DFT results

In the lab, MgAlBO4 (Pnma) shows a volume of 8.66 Å³/atom (diffraction). Within r2SCAN, sinhalite (MgAlBO4) is found to have an atomic volume of 8.7 Å³ per atom.
Within optB86b-vdW, Hf2AsTe2 (space group R-3m) is found to have an atomic volume of 25.4 Å³ per atom.
Mg2NbN3 (space group P21/c) was studied in r2SCAN, where its atomic volume equals 10.5 Å³ per atom.
GdCu2O4 (space group C2/c) was studied in r2SCAN, where its atomic volume equals 11.1 Å³ per atom.
Within r2SCAN, Rb24Pb7SnF48 (space group P-1) is found to have an atomic volume of 20.6 Å³ per atom.
Experimentally, NiS2 (Pa-3) has a volume of 15.24 Å³/atom (135 K, diffraction). cubic NiS2 was studied in r2SCAN, where its atomic volume equals 15.4 Å³ per atom.
V16CSe15 (space group Fmm2) was studied in r2SCAN, where its atomic volume equals 17.7 Å³ per atom.
Within r2SCAN, SrZr2N3 (space group Pnma) is found to have an atomic volume of 13.8 Å³ per atom.
In experiments on Na2Cu3Ge4O12 (P-1), the volume is 12.12 Å³/atom (298 K, diffraction). Within r2SCAN, Na2Cu3Ge4O12 (space group P-1) is found to have an atomic volume of 12.2 Å³ per atom.
Within r2SCAN+rVV10, Rh3AsSe7 (space group R3) is found to have an atomic volume of 19.3 Å³ per atom.
Measurements on PbZrO3 (Pbam) find a volume of 14.25 Å³/atom (300 K, diffraction). Within r2SCAN+rVV10, PbZrO3 (space group R-3) is found to have an atomic volume of 16.4 Å³ per atom.
CdAlPSe (space group R3m) was studied in r2SCAN, where its atomic volume equals 24.0 Å³ per atom.
Ti2Nb3Mo4 (space group P-3m1) was studied in r2SCAN, where its atomic volume equals 16.4 Å³ per atom.
Within r2SCAN, Rb5NdO4 (space group Pmmn) is found to have an atomic volume of 26.0 Å³ per atom.
CeNb2N4 (space group Cmcm) was studied in r2SCAN, where its atomic volume equals 12.1 Å³ per atom.
Mg4CdTe5 (space group I-4) was studied in r2SCAN, where its atomic volume equals 34.0 Å³ per atom.
GeNbTe6 (space group Pm) was studied in r2SCAN+rVV10, where its atomic volume equals 28.6 Å³ per atom.
Within r2SCAN, TiMo4 (space group R-3m) is found to have an atomic volume of 15.6 Å³ per atom.
Within r2SCAN, Y10C3Bi4 (space group I4/mmm) is found to have an atomic volume of 24.9 Å³ per atom.
Cu2MgSiSe3S (space group Cm) was studied in HSE06, where its atomic volume equals 21.4 Å³ per atom.
Within r2SCAN, CaNb31N32 (space group Pm-3m) is found to have an atomic volume of 10.8 Å³ per atom.
MgSb4Te7 (space group P-3m1) was studied in r2SCAN, where its atomic volume equals 33.0 Å³ per atom.
Ba4Zn4N (space group I4/mmm) was studied in r2SCAN+rVV10, where its atomic volume equals 29.4 Å³ per atom.
As measured, AlAsO4 (P3121) has a volume of 13.63 Å³/atom (293 K, diffraction). AlAsO4 (space group Cmmm) was studied in r2SCAN, where its atomic volume equals 8.9 Å³ per atom.